First-principles data

* C30H40S8 [P-1]: r2SCAN+rVV10 computed least direct gap 1.77 eV
* monoclinic Bi5 O12 Ru2 [C2/m, no. 12]: HSE computed least direct gap 1.61 eV
* trigonal I6 Pu1 Rb1 Sn1 [P312, no. 149]: HSE computed least direct gap 2.44 eV
* SrRuO4 [I41/a]: GW (G₀W₀@r2SCAN) computed least direct gap 2.41 eV, quasiparticle weight at valence top 0.72, quasiparticle weight at conduction bottom 0.72
* RhAsP [P21/c]: HSE computed least direct gap 1.00 eV, computed band gap with spin-orbit coupling 0.90 eV
* orthorhombic B2 Ca1 Se6 [Cmce, no. 64]: HSE computed least direct gap 2.24 eV, computed band gap with spin-orbit coupling 2.24 eV
* monoclinic I2 O2 Sr3 [C2/m, no. 12]: HSE computed least direct gap 4.13 eV, computed band gap with spin-orbit coupling 4.08 eV, computed least direct gap with spin-orbit coupling 4.08 eV
* CsSnICl2 [P21/m]: r2SCAN+rVV10 computed least direct gap 2.61 eV, computed band gap with spin-orbit coupling 2.48 eV
* trigonal C2 Na2 Pd1 [P-3m1, no. 164]: HSE computed least direct gap 1.73 eV, computed band gap with spin-orbit coupling 1.41 eV; vs measured: smallest direct gap 2.09 eV (powder, diffuse reflectance)
* NpO2(IO3)2 [P21/c]: r2SCAN+rVV10 computed least direct gap 0.98 eV, computed band gap with spin-orbit coupling 0.70 eV
* monoclinic Ge1 O8 P2 Sn1 [C2/m, no. 12]: HSE computed least direct gap 5.54 eV, computed band gap with spin-orbit coupling 5.23 eV, computed least direct gap with spin-orbit coupling 5.48 eV
* rhombohedral Li2 O6 Pa1 Ru1 [R-3, no. 148]: HSE computed least direct gap 2.58 eV
* tetragonal Bi1 Eu1 O8 V2 [I-4m2, no. 119]: HSE computed least direct gap 2.84 eV; vs measured: Bi1 Eu1 O8 V2 (alloy, I41/amd): band gap 2.64 eV (diffuse reflectance)
* triclinic C15H10BF2N3O2 [P-1, no. 2]: r2SCAN+rVV10 computed least direct gap 1.62 eV
* Ca2OsIO6 [C2/m]: r²SCAN computed least direct gap 0.30 eV, computed band gap with spin-orbit coupling 0.13 eV
* triclinic Co1 O6 Pb2 Te1 [P-1, no. 2]: HSE computed least direct gap 3.53 eV, computed band gap with spin-orbit coupling 3.37 eV